Calculated properties

GaTaO4 [I4_1md, tetragonal]; r²SCAN; V/N 10.8 Å³ per atom
Cu6BN [P-3m1]; r²SCAN; V/N 11.2 Å³ per atom
YTiSiH [P4/nmm, tetragonal]; r²SCAN; V/N 15.8 Å³ per atom
Ba2PdGeSi2 [P2_1, monoclinic]; r2SCAN+rVV10; V/N 25.6 Å³ per atom
Sr3BeO4 [Pnma, orthorhombic]; r2SCAN+rVV10; V/N 14.7 Å³ per atom
PdPt2As [Cmcm, orthorhombic]; r²SCAN; V/N 16.5 Å³ per atom
W2O3(BO3)2 [R32, rhombohedral]; r2SCAN+D4; V/N 12.1 Å³ per atom
BaSrY26Zn5S23 [P4/mmm, tetragonal]; r²SCAN; V/N 22.4 Å³ per atom
ThCu2P2 [P-3m1]; r²SCAN; V/N 18.1 Å³ per atom; vs experiment: volume 18.18 Å³/atom (diffraction)
CaMg2Zr3N6 [R3m, rhombohedral]; r²SCAN; V/N 12.9 Å³ per atom
YGaF6 [R-3, rhombohedral]; r²SCAN; V/N 15.0 Å³ per atom
Sr9Pb3Ir8O36 [R32, rhombohedral]; HSE; V/N 16.1 Å³ per atom